{"formula": "CdS", "sg": "P63mc", "case": "started as P63mc", "experimental value": "CdS (zincblende, F-43m): band gap 2.4 eV (300 K, direct)", "xc": "HSE", "calculated band-gap energy [eV]": 2.24}
{"formula": "CrWN2", "sg": "R3m, rhombohedral", "case": "↑↑↓", "xc": "HSE", "calculated band-gap energy [eV]": 0.00}
{"formula": "Rb3CrTe4", "sg": "I-43m, cubic", "case": "-1.5% (001) biaxial strain", "xc": "r²SCAN", "calculated band-gap energy [eV]": 0.00}
{"formula": "Ni3AuCu2Bi2", "sg": "Amm2", "xc": "GGA-PBEsol", "calculated band-gap energy [eV]": 0.00}
{"formula": "KSbTe2", "sg": "R3m", "case": "on the lattice of RbSbTe2", "xc": "PBE0", "calculated band-gap energy [eV]": 1.67}
{"formula": "BaSrAl4S8", "sg": "C222, orthorhombic", "case": "-1% (100) biaxial strain", "xc": "HSE", "calculated band-gap energy [eV]": 4.87}
{"formula": "BaLuTe2H", "sg": "P4/mmm, tetragonal", "xc": "r²SCAN", "calculated band-gap energy [eV]": 1.24}
{"formula": "Mg2Hg2ZnTe5", "sg": "R3m, rhombohedral", "case": "R3m chemical order, 25% hetero-pairs", "xc": "r2SCANh", "calculated band-gap energy [eV]": 1.19}
{"formula": "C5H10N2O5", "sg": "C2/c, monoclinic", "case": "under 0.5 GPa pressure", "xc": "GW (G0W0 from PBEsol)", "calculated band-gap energy [eV]": 7.91}
{"formula": "MgMoSe4", "sg": "P2/c", "xc": "GGA-PBEsol", "calculated band-gap energy [eV]": 0.00}
{"formula": "W3MoS8", "sg": "P-6m2, hexagonal", "experimental value": "Mo0.25W0.75S2 (alloy, P63/mmc): band gap 2.27 eV (1 layer, 300 K, scanning tunnelling spectroscopy)", "xc": "SG4", "calculated band-gap energy [eV]": 0.92}
{"formula": "AgRh2CoAl4", "sg": "R-3m, rhombohedral", "xc": "optB88-vdW", "calculated band-gap energy [eV]": 0.00}
{"formula": "ZnAg2SiTe3S", "sg": "P1, triclinic", "xc": "HSE", "calculated band-gap energy [eV]": 1.78}
{"formula": "CuSnSb2", "sg": "I-42d", "case": "+1.5% biaxial strain in the (001) plane", "xc": "HSE", "calculated band-gap energy [eV]": 0.00}
{"formula": "Cr3W3Ge2", "sg": "R32, rhombohedral", "case": "at the lattice parameters of V3Cr3Ge2", "xc": "r2SCAN+rVV10", "calculated band-gap energy [eV]": 0.00}
{"formula": "TiCuPt3Al", "sg": "Amm2, orthorhombic", "xc": "revTPSS", "calculated band-gap energy [eV]": 0.00}
{"formula": "La2YScO6", "sg": "P-6m2, hexagonal", "xc": "r²SCAN", "calculated band-gap energy [eV]": 2.09}
{"formula": "C2H8IN", "sg": "C2/m, monoclinic", "case": "under 4.5 GPa pressure", "xc": "DD-r2SCANH", "calculated band-gap energy [eV]": 7.04}
{"formula": "CoNi4Ag3", "sg": "Cmmm", "xc": "r²SCAN", "calculated band-gap energy [eV]": 0.00}
{"formula": "N-niobium pentoxide", "case": "-3.6% (001) biaxial strain", "experimental value": "unstrained Nb2O5 (amorphous): band gap 3.4 eV", "xc": "GGA-PBEsol", "remark": "doubtful: the cell isn't fully relaxed", "calculated band-gap energy [eV]": 1.90}
{"formula": "SrFeN2", "sg": "Cmce, orthorhombic", "case": "(100) biaxial strain, ε_∥ = +2.25%, ε_⊥ = 0", "xc": "r²SCAN", "calculated band-gap energy [eV]": 0.00}
{"formula": "Sr2MgMoO6", "sg": "P-1", "experimental value": "optical gap 2.7 eV (at room temperature, from the onset of optical absorption)", "xc": "PBE0", "calculated band-gap energy [eV]": 4.33}
{"formula": "Ta5VCr2", "sg": "I4/mmm, tetragonal", "case": "+4.5% (110) biaxial strain", "xc": "r2SCAN-L", "calculated band-gap energy [eV]": 0.00}
{"formula": "Ga2TaSbO8", "sg": "Cmmm, orthorhombic", "case": "under 6 GPa pressure", "xc": "HSE", "calculated band-gap energy [eV]": 3.57}
{"formula": "C6H8Al2O4", "sg": "P-1, triclinic", "case": "under 1.5 GPa pressure", "xc": "DFT-LDA", "calculated band-gap energy [eV]": 2.68}
{"formula": "Cu4Cd2HfSnS8", "sg": "Amm2", "case": "-0.8% uniaxial strain along [100]", "xc": "HSE", "calculated band-gap energy [eV]": 1.74}
{"formula": "CoPt", "sg": "P-3m1, trigonal", "case": "at the lattice parameters of CoNi", "experimental value": "unstrained CoPt (P4/mmm): band gap 0 eV (metallic, no gap)", "xc": "PBEsol+SOC", "calculated band-gap energy [eV]": 0.00}
{"formula": "Mg6MnAs2", "sg": "P3, trigonal", "xc": "GGA-PBEsol", "calculated band-gap energy [eV]": 0.00}
{"formula": "HfZr3Pt4Pd8", "sg": "I4/mmm, tetragonal", "xc": "GAM", "calculated band-gap energy [eV]": 0.00}
{"formula": "Mg3Cd4Se7", "sg": "R3m", "case": "on the lattice of Mg3Zn4Se7", "xc": "HSE", "calculated band-gap energy [eV]": 2.15}
{"formula": "beta-tin selenide", "sg": "Cmcm, orthorhombic", "case": "+1% [001] uniaxial strain", "experimental value": "unstrained SnSe (Pnma): band gap 0.9 eV (approximate)", "xc": "DFT-LDA", "remark": "doubtful: the gap is so narrow that the bands may be crossed or inverted", "calculated band-gap energy [eV]": 0.12}
{"formula": "LiBaPb3B3N6", "sg": "R-3m, rhombohedral", "xc": "DD-r2SCANH", "calculated band-gap energy [eV]": 1.29}